First-principles data

LiGe2MoO6 in C2/c by r2SCAN+U → average volume per atom 12 Å3/atom
Sm2CdGe2 in P4/mbm by DFT (r2SCAN) → average volume per atom 23 Å3/atom
FeGe in Pnma by DFT (r2SCAN) → average volume per atom 14 Å3/atom; vs expt.: FeGe (P213): volume = 12.89 Å³/atom (diffraction)
Cs2IrBr2F4 in No. 139 by r2SCAN+rVV10 → average volume per atom 24 Å3/atom
Sr2Pt3ZnSn4 in P-4m2 by DFT (r2SCAN) → average volume per atom 23 Å3/atom
Na5CuO2Te in P4/mmm by DFT (r2SCAN) → average volume per atom 20 Å3/atom
Nb2VRh intermetallic in No. 131 by DFT (r2SCAN) → average volume per atom 16 Å3/atom
MnSc2S4 in C2/m by DFT (r2SCAN) → average volume per atom 20 Å3/atom; vs expt.: MnSc2S4 (Fd-3m): volume = 21.30 Å³/atom (diffraction)
Ca3Ir2Zn9 intermetallic in No. 71 by DFT (r2SCAN) → average volume per atom 18 Å3/atom
Rh2IrAl8 in Cm by DFT (r2SCAN) → average volume per atom 15 Å3/atom
Ba3Pt3Zn in C2/m by DFT (r2SCAN) → average volume per atom 27 Å3/atom
Er2Co3Si5 (erbium cobalt silicide) in No. 15 by DFT (r2SCAN) → average volume per atom 14 Å3/atom
ScTi5Ir6 in Immm by DFT (r2SCAN) → average volume per atom 15 Å3/atom
MgPt2Ge (magnesium platinum germanide) in No. 63 by DFT (r2SCAN) → average volume per atom 16 Å3/atom
BaGePoO6 in No. 188 by DFT (r2SCAN) → average volume per atom 16 Å3/atom
Sc3CSb in Pm-3m by DFT (r2SCAN) → average volume per atom 18 Å3/atom